Ta₂NbMoSe₈ (Imm2, no. 44), +2.4% equibiaxial strain in (010) by r2SCAN+rVV10 (remark: doubtful) => N(E) within ~0.4 eV of EF 0.557 states/eV per atom
cubic double perovskite BYNO by HSE06@PBE => calculated E_gap 4.83 eV; vs experiment: band gap = 3.8 eV (powder, diffuse reflectance)
Sc₂NiFeO₆ (R3, no. 146) by rev-vdW-DF2+U => net magnetic moment μ 0.19 μB/atom
Ge₂InGaTe₅ (R3m, no. 160) by LDA => formation energy from the elements -0.16 eV per atom
Ga₂AlSb₃ (Imm2, no. 44), pressurized to 4.5 GPa by PET-MAD-S 1.6+D3(BJ) (machine-learned potential) (remark: without LO-TO splitting) => top zone-centre optical mode 351 cm^-1
ScGaAl₂As₄ (I4/mmm, no. 139) by PBEsol => formation energy from the elements -0.38 eV per atom
Ba2TiNbO6 (P4/mmm), +2% biaxial strain in the (001) plane by r2SCAN => N(E) within ~0.2 eV of EF 0.230 states/eV per atom
GeSi₂N₄ (R3m, no. 160), pressurized to 5 GPa by LDA => average volume per atom 8.5 Å³/atom
Sn₂ZnSe₃ (I4/mmm, no. 139) by PBE => average volume per atom 25.9 Å³/atom
zinc oxide (P4₂/mnm, no. 136) by RPBE => orientationally averaged effective hole mass (harmonic average) 0.487 m0; vs experiment: ZnO (wurtzite, P63mc): hole mass = 0.59 m_e
A-type yttrium oxide, ε_biax = +2% in the (10-10) plane, all other strains zero by PBEsol => lowest Γ-point phonon frequency excluding acoustic modes (imaginary reported as negative) 131.7 cm^-1
Y₂ScInN₄ (Cm, no. 8), uniaxial strain ∥ [100]: -2.25% by PBE => electron effective mass 0.38 m0
carbon, 2D form, uniaxial strain εyy = -1%, y in-plane and ⊥ shortest lattice vector by PBEsol (remark: doubtful: the k-mesh, or the interpolation on it, may be too coarse) => E_strain 2.386 meV/atom, in-plane uniaxial stress (+ tensile, − compressive) -3.219 N/m
rhombohedral neodymium aluminate by MACE-MPA-0 (machine-learned potential) => average volume per atom 10.9 Å³/atom; vs experiment: volume = 10.69 Å³/atom (diffraction)
Ga₅Al₂NAs₆ (Cm, no. 8) by PBEsol => calculated E_gap 0.00 eV
RuPdGe (P4/nmm, no. 129), -1.5% equibiaxial strain in (001) by PBE => N(E) within ~0.2 eV of EF 1.244 states/eV per atom, near-EF spin polarization -0.14 %, largest local magnetic moment (spin contribution) 0.283 Bohr magnetons, E_strain 2.232 meV/atom, mean in-plane stress σ∥ (positive = tensile) -0.940 GPa
palladium ditelluride, 2D form by HSE06@PBE => calculated E_gap 1.87 eV
Pb₃HgS₂Se₂ (Cm, no. 8) by PBEsol => calculated E_gap 0.39 eV
WMoO₆, 2D form by PBEsol+SOC (remark: doubtful) => electron affinity 7.10 eV
ZnSn₃O₄ (I4mm, no. 107), uniaxial strain ∥ [001]: -2% by PBE+D3(BJ) => lowest Γ-point phonon frequency excluding acoustic modes (imaginary reported as negative) 76.93 cm^-1, mean clamped-ion dielectric constant 7.712, mean long-wavelength refractive index 2.777
ZnInGaTe4 (C2), -3% biaxial strain in the (001) plane by r2SCAN => orientationally averaged effective hole mass (harmonic average) 0.228 m0, E_strain 14.95 meV/atom, mean in-plane stress σ∥ (positive = tensile) -2.497 GPa
Sc₂Mn₂N₃Cl₃ (P-6m2, no. 187) by PET-OMat-S (machine-learned potential) => formation energy from the elements -0.92 eV per atom
EuPd2Ge2 (P4/nmm), -1.5% biaxial strain in the (110) plane by PET-OMat-S (machine-learned potential) => E_strain 2.085 meV/atom, mean in-plane stress σ∥ (positive = tensile) -1.055 GPa
MgCdO₂ (R-3m, no. 166) by PBEsol => formation energy from the elements -1.90 eV per atom
SnGeSiN4 (Pm), +3.6% shear strain between [010] and [001] by HSE06@PBE => calculated minimum direct band gap 2.899 eV
MgZnO₂ (Cm, no. 8), uniaxial strain ∥ [010]: +1.5% by PBE => electron effective mass 0.26 m0
Ta3WC4 (Pm-3m) by r2SCAN+D3(BJ)+SOC => average volume per atom 10.8 Å³/atom
tungsten disulfide (P6₃/mmc, no. 194), +4.5% shear, axes [11-20] and [0001] by PBE+D3(BJ) => orientationally averaged effective hole mass (harmonic average) 0.634 m0, E_strain 2.268 meV/atom, shearing stress (τ) 0.862 GPa; vs experiment: WS2 (single layer, P63/mmc): hole mass = 0.4 m_e (monolayer, film, 110 K, ARPES)
cubic Na3SbSe4 (I-43m), +2.4% biaxial strain in the (001) plane by PBEsol => E_strain 3.808 meV/atom, mean in-plane stress σ∥ (positive = tensile) 0.856 GPa
alpha-cesium chloride (Pm-3m, no. 221), ε_biax = +1.5% in the (111) plane, all other strains zero by PBE => lowest Γ-point phonon frequency excluding acoustic modes (imaginary reported as negative) 63.97 cm^-1, mean clamped-ion dielectric constant 2.701; vs experiment: unstrained CsCl (Pm-3m): electronic permittivity = 2.63 (290 K)
NbC (P-6m2) by PBE (remark: without LO-TO splitting) => top zone-centre optical mode 485 cm^-1; vs experiment: NbC (Fm-3m): zone-centre TO phonon = 17 THz (zone-centre optical mode, TO and LO not distinguished)
SrPbZr₂O₆ (Pmm2, no. 25) by MACE-MPA-0+D3(BJ) (machine-learned potential) => polycrystalline shear modulus in the Voigt-Reuss-Hill approximation 56.24 GPa, VRH-averaged elastic modulus E 148.5 GPa, Poisson's ratio from the Hill-averaged bulk and shear moduli 0.320, speed of sound (longitudinal, polycrystalline) 5.743 km/s, transverse wave speed cT in a polycrystalline solid 2.954 km/s, Debye temperature from elastic wave velocities 401.4 K